rock salt calcium oxide by PET-OMAD-S (machine-learned potential) (remark: without LO-TO splitting) → highest-frequency Γ mode without LO–TO splitting 269 cm⁻¹ [measured: highest zone-centre phonon 311 cm⁻¹]
tetragonal InBN$_2$ in P-4m2, (110) in-plane biaxial strain of -0.75% by PBEsol → V/N 9.8 Å3/atom
tetragonal LaBi$_2$O$_4$Br in P4/mmm by PBEsol → lowest optical phonon frequency at Γ (imaginary shown as negative) 53.00 cm⁻¹, average high-frequency dielectric constant 6.204, direction-averaged n(0) 2.491, extraordinary minus ordinary refractive index -0.233
monoclinic MoNi in P2$_1$/m by HSE06 → density of states within about 0.2 eV of the Fermi energy 0.649 states/eV per atom
orthorhombic MoNi$_5$ in Cmmm, pressure: 8 GPa by HSE06 → V/N 10.8 Å3/atom
orthorhombic MnCo$_2$Sn$_3$ in Cmmm by PBEsol+DMFT → largest local d moment surviving at long times in the paramagnet 3.017 μ_B, maximum equal-time d-shell moment 3.257 μ_B
tetragonal AgIn$_2$SbTe$_2$ in I-4m2 by PET-OMAD-S (machine-learned potential) (remark: without LO-TO splitting) → highest-frequency Γ mode without LO–TO splitting 178 cm⁻¹
tetragonal NbAuIn$_2$ in P4/mmm by PBEsol → lowest optical phonon frequency at Γ (imaginary shown as negative) 78.04 cm⁻¹, 300 K lattice-scattering resistivity in the basal plane 14.77 μΩ·cm, c-axis ρ$_e$-ph at 300 K 12.96 μΩ·cm, λ 0.204, conduction-electron mean free path at 300 K 16.68 nm
orthorhombic Mn$_3$Co in Pmmm by PBEsol+SOC → magnetization M 0.00 μ_B/atom
orthorhombic Zr$_3$N$_2$O$_3$ in Cmcm by r2SCAN → V/N 14.3 Å3/atom
TaRhCoMn in I-4m2 by PBEsol → magnetization M 0.00 μ_B/atom
D03 Mg3Y in Fm-3m by MACE-MPA-0 (machine-learned potential) → ΔH$_f$ -0.08 eV per atom
orthorhombic Nb$_2$VB$_4$ in Immm by SCAN (remark: doubtful: it includes the strain energy of another functional's geometry) → ΔH$_f$ -0.74 eV per atom
Ru6Ge2Si in P-6, on the lattice of Pd6Ge2Si by HSE06 → computed energy gap 0.00 eV
hexagonal Y$_2$Ni$_2$GeSi in P-6m2 by HSE06 → density of states within about 0.2 eV of the Fermi energy 0.762 states/eV per atom
Ca3Sn in Pm-3m by PET-OMat-S (machine-learned potential) → lowest optical phonon frequency at Γ (imaginary shown as negative) 86.49 cm⁻¹
orthorhombic Ta$_3$OsRu$_2$Fe$_3$Zn$_3$ in Imm2 by PBEsol → V/N 13.6 Å3/atom
rhombohedral Cd$_2$In$_2$O$_5$ in R3m by PBEsol → Hill-averaged shear modulus G$_H$ 26.63 GPa, VRH-averaged elastic modulus E 74.83 GPa, single-crystal elastic constant C11 175.9 GPa, single-crystal elastic constant C12 133.6 GPa, single-crystal elastic constant C13 92.72 GPa, single-crystal elastic constant C33 194.7 GPa
tetragonal ScNb$_2$Al in P4/mmm by optB86b-vdW → V/N 18.1 Å3/atom
tetragonal TaW$_5$Ti$_2$ in I4/mmm by EAM (force field) → bulk modulus 228 GPa
tetragonal HfTiZnIn in P4mm, (001) in-plane biaxial strain of +2.4% by r²SCAN+SOC → density of states within about 0.2 eV of the Fermi energy 0.889 states/eV per atom, mean Fermi speed 2.570 10⁵ m/s, E(ε) − E(0) 5.781 meV atom⁻¹, direction-averaged in-plane stress σ$_{ip}$ (positive for tension) 1.754 GPa
Cu2HfP2 in P-3m1 by BEEF-vdW → V/N 15.6 Å3/atom
scheelite-type scandium vanadate, (001) in-plane biaxial strain of -1.5% by r2SCAN → computed energy gap 2.81 eV [measured: unstrained ScVO4 (I41/amd): optical gap 3.49 eV (77 K, lowest band of the luminescence excitation spectrum)]
tetragonal ScMnAsO in P4/nmm, (001) in-plane biaxial strain of +1% by r2SCAN → a-axis lattice constant 3.847 angstrom, unit cell dimension c 8.422 angstrom, mass density 5.084 g/cm³, average nearest-neighbor distance 2.309 angstrom, shortest As–X distance (X in the first shell) 2.493 angstrom, first-shell As bond distance (max.) 2.493 angstrom